HfSSe, sheet
functional: hybrid DFT (HSE06)
theoretical band gap: 1.64 eV

GeS (space group R3m), -4.5% biaxial strain in the (0001) plane
functional: optB86b-vdW
theoretical band gap: 0.00 eV
experiment: unstrained GeS (orthorhombic): band gap = 1.6 eV (indirect)

LiFeP2O7 (space group P21)
functional: mBJ
remark: not the ground state
theoretical band gap: 2.73 eV
experiment: optical gap = 2.58 eV (single crystal, absorption edge in optical transmission)

TlCuO (space group Cmcm), on the lattice of CsCuO
functional: DFT (PBE)
theoretical band gap: 0.79 eV

RuCoSn2 (space group P21), -1% biaxial strain in the (010) plane
functional: DFT (PBE)
theoretical band gap: 0.00 eV

Cd3F2Br2Cl2 (space group Fmmm)
functional: HSE06@PBE
theoretical band gap: 3.31 eV

KNa2Cl3 (space group Immm), +3% uniaxial strain along [100]
functional: HSEsol
theoretical band gap: 6.20 eV

YSc3AlN5 (space group Cm), -0.5% biaxial strain in the (010) plane
functional: DFT (PBEsol)
theoretical band gap: 0.24 eV

Ga3Al2P4As (space group Cm)
functional: DFT (PBEsol)
theoretical band gap: 1.34 eV

MgZnSnGeO6 (space group R3), at 6 GPa
functional: HSE06@PBE
theoretical band gap: 4.40 eV

ordered Mg0.5Zn0.5Cu3 (space group P4/mmm), +1.6% biaxial strain in the (110) plane, other dimensions held
functional: PBEsol+D3(BJ)
theoretical band gap: 0.00 eV

AlB3N4 (space group Amm2), at 1.5 GPa
functional: DFT-LDA
theoretical band gap: 2.20 eV

half-Heusler YNiBi
functional: PW91
theoretical band gap: 0.20 eV

ordered Hf0.25Ti0.75O2 (space group Immm)
functional: DFT (r2SCAN)
theoretical band gap: 2.33 eV

Ge4SSeTe2 (space group Pm), Pm order with 33% unlike pairs
functional: r2SCANh
theoretical band gap: 0.99 eV

Y2Sc2AlIn3N8 (space group P2)
functional: B3LYP
theoretical band gap: 2.52 eV

Ge2HfTiO6 (space group Amm2)
functional: hybrid DFT (HSE06)
theoretical band gap: 3.56 eV

La6AlSb (space group P4/mmm)
functional: DFT (PBEsol)
theoretical band gap: 0.00 eV

WMo2Si6 (space group C222)
functional: hybrid DFT (HSE06)
remark: doubtful: the step to a band edge, which was taken from another method's bands, may not hold here
theoretical band gap: 0.42 eV

CuAlO2 (space group P4/mmm), at 12 GPa
functional: DFT (PBE)
theoretical band gap: 0.00 eV

YScO3 (space group R-3c)
functional: TPSS
theoretical band gap: 3.99 eV
experiment: YScO3 (amorphous): band gap = 6.0 eV (film)

RbBr (space group Pm-3m), +2% biaxial strain in the (001) plane
functional: HSE06@PBE
theoretical band gap: 5.41 eV
experiment: unstrained RbBr (Fm-3m): band gap = 7.5 eV (at an uncertain temperature)

ordered Si0.25Ge0.75O2 (space group Immm)
functional: DFT-LDA
theoretical band gap: 2.22 eV

Ni3Cu3Sn2 (space group Pm), -3% uniaxial strain along [100]
functional: DFT-LDA
theoretical band gap: 0.00 eV

TaS2, sheet, +1% biaxial strain in its plane
functional: MS2
theoretical band gap: 0.00 eV

ordered Sc0.6Al0.4N (space group R-3m), +3% shear strain between [1-100] and [0001]
functional: DFT-LDA
theoretical band gap: 0.29 eV

ordered Mg0.5Zn0.5O (space group P4/mmm), +3% uniaxial strain along [110]
functional: DFT (PBE)
theoretical band gap: 1.38 eV
experiment: Mg0.5Zn0.5O (alloy): band gap = 4.5 eV (film, metastable solid solution)

YCl, two-dimensional (2D) nanosheet, -1.2% biaxial strain in its plane
functional: rSCAN
theoretical band gap: 0.00 eV

InGaAl6N8 (space group Pm), -1.2% uniaxial strain along [010]
functional: HSE06@PBE
theoretical band gap: 3.72 eV

LaYO3 (space group P3m1)
functional: HSE06@PBE
theoretical band gap: 5.87 eV

W2MoSi6 (space group C222), -1.6% biaxial strain in the (100) plane
functional: DFT (PBEsol)
theoretical band gap: 0.00 eV

Ca2ZnMoO6 (space group I4/m), on the lattice of Sr2ZnMoO6
functional: HSE06@PBE
theoretical band gap: 4.16 eV